Computed values

We ran PET-OMat-S (machine-learned potential) on stannite Ag₂ZnSiS₄ and found that its single-crystal elastic constant C44 is 29.71 GPa, its ν (Hill average) is 0.330, its longitudinal sound speed in the polycrystalline material is 4.658 km s⁻¹, its shear sound speed (polycrystalline) is 2.345 km s⁻¹ and its θD from the mean sound velocity is 282.5 K.
When Al1 Ga2 N5 Tl2 [R3m, No. 160] is calculated with PET-OMAD-S (machine-learned potential), the single-crystal elastic constant C44 is 46.61 GPa, the ν (Hill average) is 0.313, the longitudinal sound speed in the polycrystalline material is 5.306 km s⁻¹, the shear sound speed (polycrystalline) is 2.770 km s⁻¹ and the θD from the mean sound velocity is 388.7 K.
Experiment gives unstrained Nb3 Rh1 (Pm-3n) a band gap of 0 eV (a metal, no gap). We ran hybrid DFT (HSE06) on Nb3 Rh1 [Pm-3n, No. 223] (+1% biaxial strain in the (111) plane) and found that its theoretical VBM–CBM gap is 0.0 eV.
We ran DFT-PBEsol on Ag2CaCl4 [C2/m] and found that its hole effective mass (harmonic mean over directions) is 1.075 m₀, its G_VRH is 7.11 GPa, its E_Hill is 19.33 GPa, its ν (Hill average) is 0.360 and its longitudinal sound speed in the polycrystalline material is 2.939 km s⁻¹.
When Al3 V1 Zr2 [R-3m, No. 166] (+1.2% uniaxial strain along [0001]) is calculated with DFT (r2SCAN), the a-axis length is 5.296 Å, the c lattice constant is 13.22 Å, the calculated density is 4.877 g/cm³, the avg. NN distance rNN is 2.805 Å, the d_min(V–first shell) is 2.681 Å and the d_max from V to its first coordination shell is 2.681 Å.
As measured, unstrained Ta2O5 (Amm2) has a band gap of 4.0 eV (powder, diffuse reflectance). When tantala (Ta₂O₅) [Cmmm, No. 65] (+1.2% biaxial strain in the (100) plane) is calculated with r2SCAN+rVV10, the theoretical VBM–CBM gap is 2.7 eV.
Experimentally, ZrB2 (P6/mmm) has a = 3.2, c = 3.5 Å (hexagonal) and a density of 6.09 g/cm³ (X-ray density). We ran DFT (r2SCAN) on AlB2-type zirconium diboride and found that its a-axis length is 3.167 Å, its c lattice constant is 3.552 Å, its calculated density is 6.074 g/cm³, its avg. NN distance rNN is 2.069 Å and its average bond length from B to its 3 closest atoms is 1.828 Å.
When NaLuO2 [P63/mmc] (+2% uniaxial strain along [1-100]) is calculated with PET-OMAD-S (machine-learned potential), the cell volume per atom is 13 Å3/atom.